Computed values

In the lab, WSe2 (P63/mmc) shows a smallest direct gap of 1.62 eV (spectroscopic ellipsometry). DFT-PBEsol predicts that 2H-WSe2 (space group P63/mmc) has a calculated direct gap Eg,dir of 1.402 eV.
r2SCAN+D3(BJ) predicts that CuAg₂Br₃ (space group P3̄m1, no. 164) has a calculated direct gap Eg,dir of 0.743 eV.